Crystal & Symmetry & Case & expt. & Method & Remark & Computed direct band gap [eV] \\
\hline
(100)-oriented In$_{3}$PAs$_{2}$ surface & I$\bar{4}$m2, no. 119 & film 6.4 angstroms in thickness & bulk In3PAs2 (alloy, F-43m): band gap = 0.7 eV (0 K, transmission edge and photoluminescence) & HSE06 & - & 1.591 \\
Hf$_{3}$S$_{5}$Se & Cm, no. 8 & - & Hf3S5Se (alloy, P-3m1): band gap = 1.73 eV (300 K, optical absorption edge) & HSE06@PBE & - & 1.750 \\
YAlInN3 & P3m1 & - & - & r²SCAN0 & - & 4.148 \\
(001)-oriented pyrite-type SnO$_{2}$ surface & - & film 10.2 angstroms in thickness & bulk SnO2 (tetragonal, P42/mnm): band gap = 3.54 eV (300 K) & GGA-PBEsol & - & 0.735 \\
ordered Sc$_{0.75}$Al$_{0.25}$N & I4/mmm, no. 139 & - & - & GGA-PBEsol & - & 0.247 \\
Sb$_{2}$S$_{3}$ & R$\bar{3}$m, no. 166 & isolated sheet, 2-layer-thick film & bulk Sb2S3 (Pnma): smallest direct gap = 1.72 eV (single crystal, optical absorption) & LDA & - & 0.414 \\
Ge3Si & P63mc & (10-10) surface, 3.5 Å film, hydrogen-capped & - & r²SCAN & - & 1.928 \\
scandium aluminum nitride (Sc$_{5}$AlN$_{6}$) & P31m, no. 157 & - & - & HSE06 & - & 1.720 \\
Ta2O5 & Cmmm & (010) surface, 13.0 Å film & bulk Ta2O5 (Amm2): band gap = 4.0 eV (powder, diffuse reflectance) & r²SCAN & - & 2.430 \\
tungsten molybdenum silicide (W$_{2}$MoSi$_{6}$) & C222, no. 21 & - & - & r²SCAN & doubtful: the gap is so narrow that the bands may be crossed or inverted & 0.638 \\
Hf$_{2}$ZrS$_{5}$Se & Cm, no. 8 & isolated sheet, 2-layer-thick film & - & HSE06@PBE & - & 1.940 \\
KI & Pm-3m & (110) surface, 12.3 Å film & bulk KI (Fm-3m): band gap = 6.34 eV & PBE0@PBE & - & 4.686 \\